r2SCAN meta-GGA gives body-centered cubic nickel a volume of 10.6 Å³/atom. Measurements on Ni (Fm-3m) find a volume of 10.94 Å³/atom (293 K, diffraction).

PET-OMAD-S (machine-learned potential) predicts that orthorhombic ordered PtGe0.25Si0.75 (Pmc2_1, #26) (+1% uniaxial strain parallel to [010]) has a volume of 15.2 Å³/atom.

GFN1-xTB (tight binding) predicts that laitakarite (Bi4Se3) (R-3m, #166) (biaxially strained by +1% in the (11-20) plane) has a volume of 27.8 Å³/atom. In the lab, unstrained Bi4Se3 (R-3m) shows a volume of 30.08 Å³/atom (diffraction).

rev-vdW-DF2 gives orthorhombic KInH2O2 (Amm2, #38) a volume of 15.2 Å³/atom.